Computed values

Crystal	Space group	Case	observed	Theory	Remark	Result
Ba3ThSe7	Imm2, no. 44	-	-	HSE06	-	calculated smallest direct band-gap energy E_g,dir 1.89 eV
CsCu2I3	Cmcm, no. 63	on the r2SCAN+rVV10 structure	-	mTASK	-	calculated band gap E_g 3.5 eV
KI	Fm-3m	-	volume 44.09 Å³/atom (diffraction)	PBEsol	-	atomic volume 43 Å^3/atom
dirhenium heptoxide	P212121, no. 19	-	-	r2SCAN0	-	calculated smallest direct band-gap energy E_g,dir 5.41 eV
MnGa4	Im-3m, no. 229	-	-	PBE	in its own antiferromagnetic order	net magnetic moment μ 0.0 μ_B/atom
AlB2-type manganese diboride	-	-	Debye temperature 630 K (calorimetric, low-temperature heat capacity)	BLYP	-	v_L 8.55 km s⁻¹; v_T 5.09 km s⁻¹; characteristic Debye temperature Θ 823 K
K2FeGe3Se8	P21, no. 4	on the r2SCAN+rVV10 structure	band gap 1.95 eV (monoclinic)	PBE0	-	calculated smallest direct band-gap energy E_g,dir 2.96 eV
tetragonal dimanganese antimonide	-	-	net moment 0.58 μB/atom (roughly, on a bulk sample)	BLYP	-	net magnetic moment μ 0.4 μ_B/atom
SrCu2O2	I41/amd, no. 141	-	-	optB88-vdW	-	atomic volume 15 Å^3/atom
K2CuIn3Se6	C2/c, no. 15	-	volume 28.88 Å³/atom (293 K, diffraction)	MS2	-	atomic volume 29 Å^3/atom
cubic Laves phase SmRh2	-	-	saturation moment per atom 0.11 μB (polycrystal, 2 K, vibrating sample magnetometry at 5 T)	rev-vdW-DF2	4f moments left out	net magnetic moment μ 0.0 μ_B/atom
TiS3	P21/m	-	a = 4.948, b = 3.379, c = 8.748 Å (single crystal, single-crystal X-ray diffraction, on the paper's own axes)	MS2	-	lattice parameter along the a axis 5.020 Å; unit cell dimension b 3.406 Å; lattice parameter c 9.154 Å; β 97.29 degrees
rock salt strontium monoselenide	-	-	refractive index 2.22 (at 589 nm)	PBE	of the electrons alone, at long wavelengths	index of refraction (n) 2.27; birefringence δ 0.000
barium diazide	P21/m, no. 11	-	-	r2SCAN0	-	calculated band gap E_g 6.1 eV
CeVO4	I41/amd	-	volume 14.73 Å³/atom (diffraction)	r2SCAN+U	-	atomic volume 15 Å^3/atom
TiAl3-type VPt3	-	-	a = 3.861, c = 7.824 Å (diffraction)	optB88-vdW	-	lattice parameter along the a axis 3.892 Å; lattice parameter c 7.936 Å